DFT results

Calculations on ScInSnF6 (P3m1) with HSE06 yield a calculated smallest valence-to-conduction band separation at the same k-point of 4.24 eV, a calculated band gap in the presence of spin-orbit coupling of 3.96 eV and a calculated lowest direct energy gap with spin–orbit effects of 4.15 eV.
Calculations on C14H12ClCoN11 (P21) with HSE06 yield a calculated smallest valence-to-conduction band separation at the same k-point of 4.13 eV.
With HSE06, we obtain for LaBS3 (P21/m) a calculated smallest valence-to-conduction band separation at the same k-point of 2.24 eV and a calculated band gap in the presence of spin-orbit coupling of 2.22 eV. Experiment gives LaBS3 (Pna21) a band gap of 3.18 eV and a band gap of 2.9 eV (powder, diffuse reflectance).
With HSE06, we obtain for MgCoO3 (P-1) a calculated smallest valence-to-conduction band separation at the same k-point of 2.82 eV.
Calculations on RbIO2Cl2 (Cmcm) with HSE06 yield a calculated smallest valence-to-conduction band separation at the same k-point of 4.51 eV, a calculated band gap in the presence of spin-orbit coupling of 4.46 eV and a calculated lowest direct energy gap with spin–orbit effects of 4.46 eV.
With HSE06, we obtain for Ca2NiOsO6 (P21/c) a calculated smallest valence-to-conduction band separation at the same k-point of 1.03 eV. In experiments on it, the band gap is 0.33 eV (polycrystal, transport gap from activated four-probe dc conductivity).
Calculations on Na(H2SO4)3(HSO4) (P1) with HSE06 yield a calculated smallest valence-to-conduction band separation at the same k-point of 7.99 eV and a calculated band gap in the presence of spin-orbit coupling of 7.96 eV.
With HSE06, we obtain for BaSrPH (Amm2) a calculated smallest valence-to-conduction band separation at the same k-point of 1.83 eV and a calculated band gap in the presence of spin-orbit coupling of 1.83 eV.
Calculations on CuV2Te2O10 (P-1) with HSE06 yield a calculated smallest valence-to-conduction band separation at the same k-point of 2.99 eV and a calculated band gap in the presence of spin-orbit coupling of 2.98 eV.
With r²SCAN, we obtain for Rb2ZnPdF6 (Fm-3m) a calculated smallest valence-to-conduction band separation at the same k-point of 1.73 eV.
Calculations on In4Se3 (tetraindium triselenide) (Pnnm) with HSE06 yield a calculated smallest valence-to-conduction band separation at the same k-point of 0.62 eV and a calculated band gap in the presence of spin-orbit coupling of 0.60 eV. Measurements on it find a band gap of 0.65 eV and a band gap of 0.65 eV (approximate).
Calculations on C6H16BrN (P21) with HSE06 yield a calculated smallest valence-to-conduction band separation at the same k-point of 6.52 eV, a calculated band gap in the presence of spin-orbit coupling of 6.35 eV and a calculated lowest direct energy gap with spin–orbit effects of 6.43 eV.
Calculations on Li2Sr2ZrS5 (C2/m) with r²SCAN yield a calculated smallest valence-to-conduction band separation at the same k-point of 1.50 eV.
With HSE06, we obtain for ZnGa2S4 (P-42m) a calculated smallest valence-to-conduction band separation at the same k-point of 3.18 eV and a calculated band gap in the presence of spin-orbit coupling of 3.16 eV.
Calculations on GdSb2O4I (P4/mmm) with r²SCAN yield a calculated smallest valence-to-conduction band separation at the same k-point of 1.56 eV and a calculated band gap in the presence of spin-orbit coupling of 0.84 eV.
With HSE06, we obtain for Rb2Pu2HfSe6 (C2/m) a calculated smallest valence-to-conduction band separation at the same k-point of 2.15 eV.